Simulation summary

As measured, NaIO4 (scheelite type, I41/a) has a density of 4.174 g/cm³ (single crystal, X-ray density, X-ray diffraction).
Q: What does DFT (PBE) give for NaIO₄ in P1̄?
A: The mass density is 2.73 g cm⁻³, the energy above the lowest-energy combination of other phases is 132 meV per atom and the cohesive energy is 3.08 eV/atom.

Q: What does hybrid DFT (HSE06) give for RbFeF₄ in P4/mmm?
A: The calculated Eg is 4.91 eV.

Q: What does a learned potential, quasi-harmonic to first order, on a structure that the potential relaxed and DFT didn't give for La₂SmV₃O₁₂ in I4₁/amd?
A: The average linear thermal expansion coefficient at 300 K (machine-learning potential) is 2.6 10⁻⁶/K, the mean linear thermal expansion coefficient from 300 to 1000 K predicted by a machine-learning potential is 3.4 10⁻⁶/K, the Grüneisen parameter γ at 300 K (MLIP) is 0.43, the constant-volume temperature derivative of pressure at 300 K from a machine-learned force field is 0.92 MPa/K, the MLIP-predicted coefficient of thermal expansion αa at 300 K is 0.6 10⁻⁶/K and the b-axis CTE at 300 K (ML potential) is 0.6 10⁻⁶/K.

Q: What does an optimally tuned hybrid (PBE-based, with a spin-orbit correction) give for Cs₂PbHgF₆ in R3̄?
A: The calculated lowest direct band gap minus fundamental band gap from the optimally tuned hybrid is 0.86 eV.

Task: estimate the DFT (r2SCAN) result for Y₃PtIn₅ in P6̄2m (non-spin-polarized).
Answer: atomic volume 24.0 A^3/atom

Q: What does DFT (PBE) give for CuAl₃O₆ in R3?
A: The formation energy is -2.28 eV/atom.

Task: estimate the DFT (r2SCAN) result for LiMgBO₃ in C2/c.
Answer: mass density 2.65 g cm⁻³

In experiments on SbAsO3 (P21/c), the volume is 16.33 Å³/atom (diffraction).
Q: What does r2SCAN+rVV10 give for SbAsO₃ in R3?
A: The atomic volume is 18.4 A^3/atom.

Measurements on Li2TiO3 (C2/c) find a volume of 8.86 Å³/atom (diffraction).
Q: What does r2SCAN+U give for Li₂TiO₃ in C2/m?
A: The atomic volume is 8.8 A^3/atom.

Task: estimate the PBEsol+DMFT at 600 K result for NiMn₂TeO₆ in R3 (double counting: following, kelvin: 600).
Answer: magnetic-ion share of the DMFT DOS at the gap edge where that share is smaller (0 if gapless or if a wide band sets the gap) 0.0 %

Q: What does DFT (PBE) give for HoPt in Pm3̄m?
A: The mass density is 14.21 g cm⁻³ and the density of states at the Fermi energy is 0.52 per eV per atom.

Q: What does r2SCAN+rVV10 give for Na(HF)2F·H2O in C2/m?
A: The atomic volume is 11.0 A^3/atom.